Computed values

PBE+D3(BJ) gives GeSnS3Se (space group P3m1, No. 156) a volume per atom of 21.7 Å3/atom. HSE03 predicts that CsCu2Br3 (space group Cmcm) (on the lattice of CsCu2Cl3) has a calculated band-gap energy of 3.05 eV. As measured, unstrained CsCu2Br3 (Cmcm) has an optical gap of 3.89 eV (powder, photoluminescence excitation peak at room temperature). PET-OMAD-S (machine-learned potential) predicts that W3Mo (space group P2/m, No. 10) ((100) biaxial strain, ε_∥ = -2.4%, ε_⊥ = 0) has an E_strain of 38.87 meV/atom and a mean in-plane stress (negative in compression) of -17.58 GPa. PBEsol predicts that Al3PAsSb (space group P3m1, No. 156) ((0001) biaxial strain, ε_∥ = -4.5%, ε_⊥ = 0) has an E_strain of 54.02 meV/atom and a mean in-plane stress (negative in compression) of -8.682 GPa. PBE predicts that Li8CoO6 (space group P63cm, No. 185) has a volume per atom of 9.5 Å3/atom. PBEsol+U gives CdV2P4O14 (space group P-1) a magnetization M of 0.19 μB/atom. PBE predicts that Pb6SnS7 (space group R-3m) (at 1.5 GPa) (remark: doubtful: the gap is so narrow that the bands may be inverted) has a harmonic average of the effective mass of holes over crystal directions of 0.107 mₑ. PW91 gives BiAlO3 (space group R-3c, No. 167) a volume per atom of 11.2 Å3/atom. AM05 gives Al2B2N3Sb (space group Pmm2, No. 25) a calculated band-gap energy of 0.00 eV. r2SCAN gives an atomically thin sheet of Ga6TeSe2S3 (uniaxially strained by +1.6% along a shortest lattice vector, transverse dimensions unchanged) (remark: doubtful) a harmonic average of the effective mass of holes over crystal directions of 2.442 mₑ. HSE06@PBE predicts that Zn2Hg2S3Se (space group Pmm2, No. 25) (-0.8% uniaxial deformation along [100]) has a calculated direct gap E_g,dir of 1.197 eV. PET-MAD-S 1.6 (machine-learned potential) gives Zn2PbP2 (space group P-4m2, No. 115) (remark: without LO-TO splitting) a highest Γ-point phonon frequency of 260 1/cm.